DFT-r2SCAN gives VNbCN (R3m) (-1.6% biaxial strain in the (0001) plane) a mean density of states in a window of roughly ±0.2 eV centred on E_F of 0.401 states/eV per atom, a mean Fermi speed of 4.897 10⁵ m/s, a strain energy of 10.05 meV atom⁻¹ and a mean in-plane stress σ_∥ (positive = tensile) of -10.13 GPa. DFT-PBEsol predicts that GaInScN3 (P3m1, #156) (-2.4% biaxial strain in the (10-10) plane) has a c of 7.453 Å, a density of 7.002 g/cc, an average distance from each atom to its closest neighbor of 2.155 Å, a minimum distance from In to its nearest neighbors of 2.249 Å, a maximum first-shell In–neighbour separation r_max of 2.300 Å and a (10-10) out-of-plane strain of 1.900 %. DFT-PBEsol gives wurtzite InSb (P63mc, #186) (+2% biaxial strain in the (0001) plane, other dimensions held) a lowest ω_opt(Γ) (< 0 if imaginary) of 29.46 cm⁻¹. PBEsol+D3(BJ) gives Al4Ga2AsPSb4 (P3m1, #156) (-2.4% biaxial strain in the (0001) plane, other dimensions held) (remark: doubtful: it includes the strain energy of another functional's geometry) a strain energy of 0.461 meV atom⁻¹. DFT-r2SCAN predicts that LaGeNO2 (I212121, #24) has a direction-averaged hole mass m_h (harmonic mean) of 1.265 m0. DFT-PBE gives MnFeCo2 (P4/mmm) (remark: without LO-TO splitting) a highest-frequency Γ mode without LO–TO splitting of 294 cm⁻¹. PET-OMat-S (machine-learned potential) predicts that hexagonal close-packed Ir has a bulk modulus B_0 of 335 GPa. When Ir (fcc, Fm-3m) is measured, the bulk modulus is 355 GPa. DFT-PBEsol predicts that ZrHf2GeO8 (Amm2, #38) has an electron band mass of 0.73 m0. PET-OMat-S (machine-learned potential) gives Ru3Mo (P63/mmc, #194) an E_form of -0.1 eV/atom. PBE+U predicts that VTi3O6 (Cmmm, #65) has an E_form of -3.0 eV/atom. PET-OMat-S (machine-learned potential) gives β-FeB (Pnma) (+0.8% biaxial strain in the (001) plane) a V/N of 8 A^3/atom. In the lab, unstrained FeB (Pnma) shows a volume of 8.23 Å³/atom (300 K, diffraction). PBE+D3(BJ) gives BiSbSeTe2 (R3m) (at 3 GPa) a lattice constant a of 4.171 Å, a c of 28.73 Å, a density of 7.651 g/cc, an average distance from each atom to its closest neighbor of 2.984 Å, a minimum distance from Sb to its nearest neighbors of 2.962 Å and a maximum first-shell Sb–neighbour separation r_max of 2.962 Å. DFT-PBE predicts that TiSi2O6 (C2, #5) (-1% biaxial strain in the (001) plane) has a lattice constant a of 9.364 Å, a length of lattice vector b of 4.992 Å, a c of 5.769 Å, a density of 2.464 g/cc, an average distance from each atom to its closest neighbor of 1.650 Å and a minimum distance from O to its nearest neighbors of 1.628 Å. PET-OMAD-S (machine-learned potential) predicts that La2Be3P4 (P-6m2, #187) (-0.75% biaxial strain in the (0001) plane) has a strain energy of 0.666 meV atom⁻¹ and a mean in-plane stress σ_∥ (positive = tensile) of -0.703 GPa. DFT-PBEsol gives Al2Ga3NSb4 (Imm2, #44) an E_form of 0.0 eV/atom. MACE-MPA-0 (machine-learned potential) predicts that GeCS4 (I-4) has a lowest ω_opt(Γ) (< 0 if imaginary) of 100.4 cm⁻¹.